rhombohedral CCdS3 in R-3c was studied in DFT-PBE (remark: without LO-TO splitting), where its top zone-centre optical mode equals 883 cm^-1.
rhombohedral C2TaVW in R3m was studied in DFT-PBEsol (remark: without LO-TO splitting), where its top zone-centre optical mode equals 689 cm^-1.
tetragonal Al2TaW in P4/mmm was studied in PET-OMAD-S (machine-learned potential) (remark: without LO-TO splitting), where its top zone-centre optical mode equals 321 cm^-1.
Within DFT-r2SCAN, trigonal NbSiTa in P3m1 (remark: without LO-TO splitting) is found to have a top zone-centre optical mode of 428 cm^-1.
Within PET-OMAD-S (machine-learned potential), chalcopyrite CuInTe2 (remark: without LO-TO splitting) is found to have a top zone-centre optical mode of 182 cm^-1.
tetragonal CN2NbTi2 in I4/mmm was studied in PET-MAD-S 1.6 (machine-learned potential) (remark: without LO-TO splitting), where its top zone-centre optical mode equals 589 cm^-1.
CuAu-ordered AlAs2Ga (+2.4% biaxial strain in the (110) plane) was studied in DFT-PBEsol (remark: without LO-TO splitting), where its top zone-centre optical mode equals 359 cm^-1.
Within EAM (force field), hexagonal close-packed Ag (+0.5% biaxial strain in the (0001) plane) (remark: without LO-TO splitting) is found to have a top zone-centre optical mode of 172 cm^-1.
IrCu in P4/mmm was studied in DFT-PBEsol (remark: without LO-TO splitting), where its top zone-centre optical mode equals 254 cm^-1.
rock-salt ILi was studied in PET-OMAD-S (machine-learned potential) (remark: without LO-TO splitting), where its top zone-centre optical mode equals 155 cm^-1. In experiments on ILi (Fm-3m), the highest zone-centre phonon is 144 cm⁻¹ (film, far-infrared transmission).
hcp Cd (at 1 GPa) was studied in DFT-PBEsol (remark: without LO-TO splitting), where its top zone-centre optical mode equals 99 cm^-1.
orthorhombic Mo3Ti in Cmmm was studied in EAM (force field) (remark: without LO-TO splitting), where its top zone-centre optical mode equals 292 cm^-1.
rhombohedral C2MoV in R3m was studied in PET-MAD-S 1.6 (machine-learned potential) (remark: without LO-TO splitting), where its top zone-centre optical mode equals 602 cm^-1.
Within DFT-r2SCAN, α-Sn in Fd-3m (+1% biaxial strain in the (001) plane, other dimensions held) (remark: without LO-TO splitting) is found to have a top zone-centre optical mode of 184 cm^-1. Experiment gives Sn (diamond cubic (alpha-Sn), Fd-3m) a highest zone-centre phonon of 198 cm⁻¹ (film, 300 K, Raman spectroscopy).
rock-salt YSe in Fm-3m was studied in PET-OMat-S (machine-learned potential) (remark: without LO-TO splitting), where its top zone-centre optical mode equals 200 cm^-1.
tetragonal perovskite O3PbTi was studied in DFT-PBEsol (remark: without LO-TO splitting), where its top zone-centre optical mode equals 653 cm^-1. In experiments on it, the highest zone-centre phonon is 626.8 cm⁻¹ (tetragonal perovskite, ceramic, 300 K, unpolarised Raman).
Within MACE-MPA-0 (machine-learned potential), Ta2Mo2CN in I-4m2 (remark: without LO-TO splitting) is found to have a top zone-centre optical mode of 454 cm^-1.
cubic Cl6Cs2Pb in Fm-3m (+1.2% biaxial strain in the (001) plane) was studied in DFT-PBEsol (remark: without LO-TO splitting), where its top zone-centre optical mode equals 262 cm^-1.
Within DFT-r2SCAN, hexagonal Mo3N4Ru in P-6m2 (remark: without LO-TO splitting) is found to have a top zone-centre optical mode of 603 cm^-1.
cubic Hf3N4Zr in Pm-3m was studied in DFT-r2SCAN (remark: without LO-TO splitting), where its top zone-centre optical mode equals 526 cm^-1.
NaN3 in R-3m (+3% uniaxial strain along [0001]) was studied in DFT-PBEsol (remark: doubtful; without LO-TO splitting), where its top zone-centre optical mode equals 2182 cm^-1.
Within DFT-PBEsol, epsilon-FeSi in P2_13 (at 3 GPa) (remark: without LO-TO splitting) is found to have a top zone-centre optical mode of 490 cm^-1. Experiment gives FeSi (cubic B20, P213) at ambient pressure a highest zone-centre phonon of 454 cm⁻¹ (single crystal, 4 K, far-infrared reflectivity).
Within DFT-PBEsol, tetragonal IrRuTiW in P4mm (remark: without LO-TO splitting) is found to have a top zone-centre optical mode of 292 cm^-1.
rock-salt YAs in Fm-3m was studied in DFT-PBE (remark: without LO-TO splitting), where its top zone-centre optical mode equals 177 cm^-1.